{"formula": "KNa3Mg4H12", "sg": "Im-3", "xc": "r²SCAN", "mean atomic volume [Å³ per atom]": 11}
{"formula": "Mg12C15H16Br24", "sg": "P3", "xc": "r²SCAN", "mean atomic volume [Å³ per atom]": 19}
{"formula": "Tl4In2Cr3Hf3Se16", "sg": "P2, No. 3", "xc": "r²SCAN", "mean atomic volume [Å³ per atom]": 28}
{"formula": "Pd4Pt2Au3Bi", "sg": "Imm2, No. 44", "xc": "r2SCAN+rVV10", "mean atomic volume [Å³ per atom]": 16}
{"formula": "Ni2Cu2Zn3Sn", "sg": "I-42d, No. 122", "xc": "HSE06", "mean atomic volume [Å³ per atom]": 13}
{"formula": "Cs2Rb2(BF4)2Te", "sg": "R-3m, No. 166", "xc": "r²SCAN", "mean atomic volume [Å³ per atom]": 28}
{"formula": "Cs3Mo2O8", "sg": "C2/c, No. 15", "xc": "r2SCAN+U", "mean atomic volume [Å³ per atom]": 21}
{"formula": "CdBeSi2N4", "sg": "I-4, No. 82", "xc": "HSE06", "mean atomic volume [Å³ per atom]": 10}
{"formula": "Ni3Ru2Al6", "sg": "P-3m1, No. 164", "xc": "r²SCAN", "mean atomic volume [Å³ per atom]": 13}
{"formula": "Ca3MoO6", "sg": "P2_1/c, No. 14", "xc": "r²SCAN", "mean atomic volume [Å³ per atom]": 13}
{"formula": "LaGdUO6", "sg": "C2/m, No. 12", "xc": "r²SCAN", "mean atomic volume [Å³ per atom]": 14}
{"formula": "Sc3Pd2Pt6Sn4", "sg": "R-3m, No. 166", "xc": "r²SCAN", "mean atomic volume [Å³ per atom]": 18}
{"formula": "LiLu2CuSe4", "sg": "P2/m, No. 10", "xc": "r2SCAN+rVV10", "mean atomic volume [Å³ per atom]": 22}
{"formula": "Cd2SiAs2Br2", "sg": "I-42d, No. 122", "xc": "r2SCAN+rVV10", "mean atomic volume [Å³ per atom]": 27}
{"formula": "Li2CuSbSe4", "sg": "I-42m, No. 121", "xc": "PBEsol", "mean atomic volume [Å³ per atom]": 23}
{"formula": "HgP2", "sg": "P6_3/mmc, No. 194", "xc": "r2SCAN+rVV10", "mean atomic volume [Å³ per atom]": 22}
{"formula": "C40 chromium disilicide", "sg": "P6_222, No. 180", "xc": "r²SCAN", "mean atomic volume [Å³ per atom]": 12, "expt.": "volume 12.02 Å³/atom (diffraction)"}
{"formula": "Ca2Sc2O5", "sg": "P-3m1, No. 164", "xc": "r2SCAN+rVV10", "mean atomic volume [Å³ per atom]": 12}
{"formula": "AgGa5S8", "sg": "P-4, No. 81", "xc": "r2SCAN+rVV10", "mean atomic volume [Å³ per atom]": 21}
{"formula": "Cd3Si2Se6", "sg": "P-31c, No. 163", "xc": "r2SCAN+rVV10", "mean atomic volume [Å³ per atom]": 24}
{"formula": "MgZnTe2", "sg": "Pna21", "xc": "r²SCAN", "mean atomic volume [Å³ per atom]": 31}
{"formula": "WMoO6", "sg": "P2_1/c, No. 14", "xc": "HSE06", "mean atomic volume [Å³ per atom]": 14}
{"formula": "SrCa2Ni3Ir3", "sg": "P2", "xc": "r²SCAN", "mean atomic volume [Å³ per atom]": 17}
{"formula": "ScV3O9", "sg": "P-1", "xc": "r2SCAN+U", "mean atomic volume [Å³ per atom]": 12}
{"formula": "K3Sc7Zr3S15", "sg": "Cm", "xc": "PBEsol", "mean atomic volume [Å³ per atom]": 22}
{"formula": "NiPdSi", "sg": "Pnma, No. 62", "xc": "r²SCAN", "mean atomic volume [Å³ per atom]": 12}
{"formula": "K2NaLiMo6Se8", "sg": "P-1, No. 2", "xc": "r²SCAN", "mean atomic volume [Å³ per atom]": 22}
{"formula": "LiZn6Al17Te32", "sg": "P1, No. 1", "xc": "HSE06", "mean atomic volume [Å³ per atom]": 31}
{"formula": "NaTa2Si4N8", "sg": "Pnnm, No. 58", "xc": "r²SCAN", "mean atomic volume [Å³ per atom]": 11}
{"formula": "PrAgSe2", "sg": "P2_1/c, No. 14", "xc": "r²SCAN", "mean atomic volume [Å³ per atom]": 25}
{"formula": "Ba2BiO2(PO4)", "sg": "Cmc2_1, No. 36", "xc": "r²SCAN", "mean atomic volume [Å³ per atom]": 18}
{"formula": "Rb4Ge12Si11", "sg": "Pm-3n, No. 223", "xc": "r2SCAN+rVV10", "mean atomic volume [Å³ per atom]": 22}